Calculated properties

Experimentally, ZnY (Pm-3m) has a C44 of 47.3 GPa (single crystal, single-crystal measurement) and a Debye temperature of 306.8 K (single crystal, from elastic constants, single-crystal elastic constants). At the r2SCAN level, B2 ZnY in Pm3̄m, no. 221 shows an elastic constant C44 of 50.17 GPa, a Poisson's ratio (Hill average) of 0.253, a longitudinal speed of sound in a polycrystal of 4.556 km/s, a transverse speed of sound in a polycrystal of 2.619 km/s and an elastic Debye temperature of 306.2 K.

According to MACE-MPA-0 (machine-learned potential), MnPtBi in P42/mmc has an elastic constant C44 of 17.72 GPa, a Poisson's ratio (Hill average) of 0.369, a longitudinal speed of sound in a polycrystal of 3.219 km/s, a transverse speed of sound in a polycrystal of 1.467 km/s and an elastic Debye temperature of 175.4 K.

At the rigid-ion Morse (force field) level, Sn₂ZrBa₃O₉ in P4/mmm, no. 123 shows an elastic constant C44 of 91.97 GPa, a Poisson's ratio (Hill average) of 0.251, a longitudinal speed of sound in a polycrystal of 6.534 km/s, a transverse speed of sound in a polycrystal of 3.767 km/s and an elastic Debye temperature of 512.9 K.

In experiments on Ru (A3, P63/mmc), the Debye temperature is 580 K. In experiments on Ru (P63/mmc), the longitudinal speed of sound is 6.534 km/s (298 K). In experiments on Ru (hcp, P63/mmc), the Poisson's ratio is 0.25 (298 K, annealed) and the transverse speed of sound is 3740 m/s. At the r2SCAN level, face-centered cubic Ru shows an elastic constant C44 of 252.8 GPa, a Poisson's ratio (Hill average) of 0.260, a longitudinal speed of sound in a polycrystal of 6.891 km/s, a transverse speed of sound in a polycrystal of 3.922 km/s and an elastic Debye temperature of 544.3 K.

When GeO2 (P3221) is measured, the C44 is 37 GPa (single crystal, Brillouin scattering), the longitudinal speed of sound is 4.1 km/s (α-quartz, polycrystal) and the transverse speed of sound is 2.55 km/s (α-quartz, polycrystal). When GeO2 (amorphous) is measured, the Poisson's ratio is 0.21. When GeO2 (tetragonal, P42/mnm) is measured, the Debye temperature is 870 K. According to rigid-ion Morse (force field), quartz-type GeO₂ has an elastic constant C44 of 19.76 GPa, a Poisson's ratio (Hill average) of -0.129, a longitudinal speed of sound in a polycrystal of 3.321 km/s, a transverse speed of sound in a polycrystal of 2.479 km/s and an elastic Debye temperature of 310.9 K.

According to PET-OMat-S (machine-learned potential), InThTe in P4/nmm, no. 129 (lattice parameters set to ThBiTe values) has an elastic constant C44 of 25.50 GPa, a Poisson's ratio (Hill average) of 0.301, a longitudinal speed of sound in a polycrystal of 3.129 km/s, a transverse speed of sound in a polycrystal of 1.669 km/s and an elastic Debye temperature of 175.8 K.

Measurements on TiN (Fm-3m) find a C44 of 163 GPa (cubic). At the PBE level, rock-salt TiN in Fm-3m shows an elastic constant C44 of 166.9 GPa.

According to LDA, Sn₃Sb₄ in P6₃/m, no. 176 has an elastic constant C44 of 1.18 GPa, a Poisson's ratio (Hill average) of 0.457, a longitudinal speed of sound in a polycrystal of 1.984 km/s, a transverse speed of sound in a polycrystal of 0.561 km/s and an elastic Debye temperature of 57.21 K.

According to MACE-MPA-0 (machine-learned potential), NiCo₂Ir in P3m1, no. 156 has an elastic constant C44 of 83.06 GPa, a Poisson's ratio (Hill average) of 0.306, a longitudinal speed of sound in a polycrystal of 5.523 km/s, a transverse speed of sound in a polycrystal of 2.919 km/s and an elastic Debye temperature of 423.0 K.

According to MACE-MPA-0 (machine-learned potential), SiHfCN in P4/mmm, no. 123 has an elastic constant C44 of 86.58 GPa, a Poisson's ratio (Hill average) of 0.286, a longitudinal speed of sound in a polycrystal of 6.531 km/s, a transverse speed of sound in a polycrystal of 3.574 km/s and an elastic Debye temperature of 533.5 K.

According to MACE-MPA-0 (machine-learned potential), HgCaGeSe₃ in P6̄, no. 174 has an elastic constant C44 of 5.02 GPa and a Poisson's ratio (Hill average) of 0.429.

According to SevenNet-0+D3(BJ) (machine-learned potential), ordered Hf₀.₂₅Zr₀.₇₅S₂ in I4̄2m, no. 121 has an elastic constant C44 of 5.20 GPa.

At the PBE level, Cu₂Li₇N₃ in R3̄m, no. 166 shows an elastic constant C44 of 24.19 GPa.

At the MACE-MPA-0 (machine-learned potential) level, ZrGeN₂ in P4/mmm, no. 123 shows an elastic constant C44 of 17.02 GPa, a Poisson's ratio (Hill average) of 0.354, a longitudinal speed of sound in a polycrystal of 5.773 km/s, a transverse speed of sound in a polycrystal of 2.742 km/s and an elastic Debye temperature of 398.3 K.

Measurements on Cu (Fm-3m) find a C44 of 75.4 GPa (at room temperature, by averaging published measurements, on single crystals). At the PBE level, Cu shows an elastic constant C44 of 78.29 GPa.

According to MACE-MPA-0+D3(BJ) (machine-learned potential), ordered InAs₀.₆Sb₀.₄ in R3m, no. 160 has an elastic constant C44 of 14.92 GPa.

According to MACE-MPA-0 (machine-learned potential), LaYbTi2O6 in P4/mmm has an elastic constant C44 of 60.23 GPa.

At the SevenNet-l3i5 (machine-learned potential) level, Sn₂ZnCaO₆ in R3, no. 146 shows an elastic constant C44 of 29.41 GPa, a Poisson's ratio (Hill average) of 0.325, a longitudinal speed of sound in a polycrystal of 5.450 km/s, a transverse speed of sound in a polycrystal of 2.773 km/s and an elastic Debye temperature of 394.2 K.

At the PBE level, Cd₃STe₂ in P3m1, no. 156 shows an elastic constant C44 of 11.63 GPa, a Poisson's ratio (Hill average) of 0.342, a longitudinal speed of sound in a polycrystal of 3.289 km/s, a transverse speed of sound in a polycrystal of 1.611 km/s and an elastic Debye temperature of 167.6 K.

According to PET-OMat-S (machine-learned potential), NiPtCo₆ in P6̄m2, no. 187 has an elastic constant C44 of 79.91 GPa, a Poisson's ratio (Hill average) of 0.249, a longitudinal speed of sound in a polycrystal of 5.040 km/s, a transverse speed of sound in a polycrystal of 2.914 km/s and an elastic Debye temperature of 426.5 K.

According to SevenNet-l3i5 (machine-learned potential), IrCoGe₂Si₂ in R3̄m, no. 166 has an elastic constant C44 of 25.89 GPa.

According to PET-OMAD-S (machine-learned potential), MgCd₃S₃Se in R3m, no. 160 has an elastic constant C44 of 13.85 GPa, a Poisson's ratio (Hill average) of 0.372, a longitudinal speed of sound in a polycrystal of 4.177 km/s, a transverse speed of sound in a polycrystal of 1.888 km/s and an elastic Debye temperature of 216.8 K.

At the PET-OMat-S (machine-learned potential) level, WTeO₆ in P4/mmm, no. 123 shows an elastic constant C44 of 76.53 GPa.

At the MACE-MPA-0 (machine-learned potential) level, Mg3ZnO4 in R-3m shows an elastic constant C44 of 74.18 GPa.

According to SevenNet-0 (machine-learned potential), HfSiC2 in P63mc has an elastic constant C44 of 59.46 GPa.

At the PET-OMat-S (machine-learned potential) level, ScTlTe₂ in R3̄m, no. 166 shows an elastic constant C44 of 26.80 GPa, a Poisson's ratio (Hill average) of 0.230, a longitudinal speed of sound in a polycrystal of 3.068 km/s, a transverse speed of sound in a polycrystal of 1.817 km/s and an elastic Debye temperature of 188.3 K.

At the PET-OMat-S (machine-learned potential) level, Ga₂AlIn₃As₆ in P31m, no. 157 shows an elastic constant C44 of 25.58 GPa, a Poisson's ratio (Hill average) of 0.259, a Vickers hardness (empirical estimate) of 4.458 GPa, a longitudinal speed of sound in a polycrystal of 4.268 km/s, a transverse speed of sound in a polycrystal of 2.433 km/s and an elastic Debye temperature of 269.5 K.

At the PET-OMat-S (machine-learned potential) level, ordered Ge₀.₃Si₀.₇ in I4̄m2, no. 119 shows an elastic constant C44 of 66.01 GPa, a Poisson's ratio (Hill average) of 0.210, a Vickers hardness (empirical estimate) of 8.405 GPa, a longitudinal speed of sound in a polycrystal of 6.852 km/s, a transverse speed of sound in a polycrystal of 4.152 km/s and an elastic Debye temperature of 492.7 K.

According to SevenNet-0 (machine-learned potential), ZnSnO3 in R32 has an elastic constant C44 of 38.91 GPa, a Poisson's ratio (Hill average) of 0.379, a longitudinal speed of sound in a polycrystal of 5.656 km/s, a transverse speed of sound in a polycrystal of 2.497 km/s and an elastic Debye temperature of 367.6 K.

According to PET-OMAD-S (machine-learned potential), YTe in P6̄m2, no. 187 has an elastic constant C44 of 54.27 GPa.

At the PET-MAD-S 1.6+D3(BJ) (machine-learned potential) level, ordered KBr₀.₅I₀.₅ in P4/mmm, no. 123 shows an elastic constant C44 of 3.14 GPa.

Experiment gives Cu2S (α, Aem2) a Debye temperature of 300 K. At the r2SCAN level, Cu2S in Pn-3m shows an elastic constant C44 of 1.75 GPa, a Poisson's ratio (Hill average) of 0.488, a longitudinal speed of sound in a polycrystal of 4.087 km/s, a transverse speed of sound in a polycrystal of 0.631 km/s and an elastic Debye temperature of 79.51 K.